Simulation summary

| crystal | space group | case | method | remark | result | lab value |
|---|---|---|---|---|---|---|
| rosiaite (lead metaantimonate) | - | - | r2SCANh | - | calculated direct band gap 3.78 eV; density 6.91 g/cm³; ΔE vs. competing phases -82 meV per atom | - |
| elpasolite cesium sodium lanthanum chloride | - | - | r2SCAN0 | - | calculated direct band gap 7.62 eV; density 3.20 g/cm³; ΔE vs. competing phases 14 meV per atom | Cs2NaLaCl6 (elpasolite, Fm-3m): density 3.26 g/cm³ (single crystal, Ce-doped) |
| indium phosphide | - | - | HSEsol | - | calculated direct band gap 1.41 eV; density 4.83 g/cm³; ΔE vs. competing phases -233 meV per atom | band gap 1.35 eV (sphalerite, at Γ), density 4.787 g/cm³ (300 K) |
| AgAl5Se8 | Cm | - | HSEsol | - | calculated direct band gap 2.16 eV; density 3.98 g/cm³; ΔE vs. competing phases 66 meV per atom | - |
| Ra3BiO3Br3 | R3m | - | hybrid DFT (HSE06) | - | calculated direct band gap 5.18 eV; calculated electronic band gap E_g with SOC included 4.96 eV | - |
| KV(BO3)2 | R-3 | - | r2SCAN+rVV10 | - | calculated direct band gap 1.64 eV | - |
| MnO(OH)·2H2O | P2_1 | - | r2SCAN+rVV10 | - | calculated direct band gap 1.55 eV | - |
| Ca2Cr5O10 | P-1 | - | r2SCAN+U | - | calculated direct band gap 0.07 eV | - |
| CsCdAuS2 | Cmme | - | HSEsol | - | calculated direct band gap 3.30 eV; calculated electronic band gap E_g with SOC included 2.87 eV; density 6.06 g/cm³; ΔE vs. competing phases -10 meV per atom | CsCdAuS2 (orthorhombic): band gap 3.06 eV |
| cesium tetrachlorogallate | I-4 | - | hybrid DFT (HSE06) | - | calculated direct band gap 6.05 eV | - |
| Na4Ni3TeO8 | R-3m | - | DFT (r2SCAN) | - | calculated direct band gap 1.05 eV | - |
| CsTaF6 | P3m1 | - | PBE0 | - | calculated direct band gap 9.58 eV; density 3.72 g/cm³; ΔE vs. competing phases 11 meV per atom | - |
| high-pressure clinoenstatite (magnesium metasilicate) | C2/c | - | hybrid DFT (HSE06) | - | calculated direct band gap 6.81 eV; density 3.27 g/cm³; ΔE vs. competing phases 17 meV per atom | MgSiO3 (enstatite, Pbca): band gap 8.8 eV (300 K, normal-incidence specular reflectance), density 3.21 g/cm³ (specific gravity) |
| Rb2AlS2I | Ama2 | - | HSEsol | - | calculated direct band gap 4.28 eV; density 2.89 g/cm³; ΔE vs. competing phases 35 meV per atom | - |
| orthoferrite TmFeO3 | - | - | DFT (r2SCAN) | 4f levels left out | calculated direct band gap 1.65 eV | - |
| WIBr2 | Cc | - | r2SCAN+U | - | calculated direct band gap 3.06 eV | - |
| Cs7Sn4I3 | P-43m | - | hybrid DFT (HSE06) | - | calculated direct band gap 1.68 eV | - |
| NaBeAs | P4/nmm | - | HSEsol | - | calculated direct band gap 1.98 eV; density 3.49 g/cm³; ΔE vs. competing phases -105 meV per atom | NaBeAs (Ni2In type, P63/mmc): density 3.16 g/cm³ (directly measured density) |
| Mn2OCl2 | I4/mmm | - | r2SCAN+U | - | calculated direct band gap 3.48 eV | - |
| orthorhombic Cu2GeSe3 | Imm2 | - | hybrid DFT (HSE06) | - | calculated direct band gap 0.09 eV | band gap 0.78 eV (direct) |
| NiVO(PO4) | C2/m | - | r2SCAN+U | - | calculated direct band gap 1.43 eV | - |
| YTaO4 | Cmc21 | no spin | DFT (r2SCAN) | - | calculated direct band gap 4.36 eV | YTaO4 (C2/c): band gap 5.0 eV (transmittance) |
| SrBiO2I | C2/m | - | hybrid DFT (HSE06) | - | calculated direct band gap 4.12 eV | - |
| β-selenium dioxide | Pmc2_1 | - | hybrid DFT (HSE06) | - | calculated direct band gap 5.45 eV | - |